Ta2W2CN3 in Fmm2
functional: MACE-MPA-0 (machine-learned potential)
bulk modulus: 343 GPa

Al2Ga2InP5 in R3m, no. 160
functional: DFT-PBEsol
bulk modulus: 81 GPa

Li5Al4 in P-3m1
functional: DFT-PBEsol
bulk modulus: 44 GPa

Ge2SnN4 in I-42d, no. 122
functional: PET-MAD-S 1.6 (machine-learned potential)
bulk modulus: 170 GPa

HfZrFe4 in P-6m2
functional: PET-OMat-S (machine-learned potential)
bulk modulus: 106 GPa

Zr3SSe5 in Cm
functional: PBE+D3(BJ)
bulk modulus: 37 GPa

Ni4Pd4PtFe3 in Pm, no. 6
functional: EAM (force field)
bulk modulus: 158 GPa

sphalerite-type cadmium selenide
functional: PET-MAD-S 1.6 (machine-learned potential)
bulk modulus: 48 GPa
expt.: CdSe (wurtzite, P63mc): bulk modulus = 53 GPa

AlInP2 in P-4m2
functional: GFN1-xTB (tight binding)
bulk modulus: 70 GPa

zincblende zinc sulfide
functional: BLYP
remark: doubtful: the differences between the cells may be largely numerical noise or rounding
bulk modulus: 47 GPa
expt.: bulk modulus = 77 GPa (zincblende, low-temperature limit)

3C-silicon carbide
functional: DFT-PBEsol
bulk modulus: 223 GPa
expt.: bulk modulus = 227 GPa (3C, Raman)

ZnCd2O3 in C2/m, no. 12
functional: MACE-MPA-0 (machine-learned potential)
bulk modulus: 135 GPa

Ni2PtFe in Imma, no. 74
functional: MACE-MPA-0 (machine-learned potential)
bulk modulus: 217 GPa

ZB indium phosphide
functional: DFT-r2SCAN
bulk modulus: 69 GPa
expt.: bulk modulus = 71.1 GPa (zincblende, single crystal, 300 K, from measured elastic constants, ultrasonic wave velocities)

Al8LaK in C2/m, no. 12
functional: PET-OMat-S (machine-learned potential)
bulk modulus: 56 GPa

Zr2BiNaO6 in C2/m, no. 12
functional: MACE-MPA-0 (machine-learned potential)
bulk modulus: 55 GPa

AlInGa2Cu2O8 in Pm
functional: MACE-MPA-0 (machine-learned potential)
bulk modulus: 160 GPa

In2GaSb3 in Imm2
functional: DFT-PBE
bulk modulus: 39 GPa

FeTaSc in Fmmm, no. 69
functional: MACE-MPA-0 (machine-learned potential)
bulk modulus: 130 GPa

Bi2Sb2Te3Se3 in Pm, no. 6
functional: PET-OMAD-S+D3(BJ) (machine-learned potential)
bulk modulus: 46 GPa

ZnMgSi2O6 in R3, no. 146
functional: rigid-ion Morse (force field)
bulk modulus: 194 GPa

selenium disulfide in C2, no. 5
functional: PBE+D3(BJ)
bulk modulus: 18 GPa

Zn5Se4Te in R3m, no. 160
functional: DFT (LDA)
bulk modulus: 67 GPa

MgCdZn2O4 in P3m1
functional: DFT-PBE
bulk modulus: 115 GPa

Pb4TeS3 in Pm-3m
functional: DFT-PBE
bulk modulus: 48 GPa

GaAl3Co4 in Im-3m, no. 229
functional: PET-OMat-S (machine-learned potential)
bulk modulus: 175 GPa

L12 Cu3Ag in Pm-3m
functional: PET-MAD-S 1.6 (machine-learned potential)
bulk modulus: 122 GPa

Li3Ag in Fm-3m
functional: DFT-PBE
bulk modulus: 32 GPa

Al3GaP2As2 in Pm
functional: DFT-PBEsol
bulk modulus: 79 GPa

Pd2Pt2GeSi3 in Pm, no. 6
functional: PET-OMAD-S (machine-learned potential)
bulk modulus: 166 GPa

AlSc4N5 in I4/mmm, no. 139
functional: SevenNet-0 (machine-learned potential)
bulk modulus: 200 GPa

Sc2Hf2CuAg3 in I4mm
functional: PET-OMat-S (machine-learned potential)
bulk modulus: 92 GPa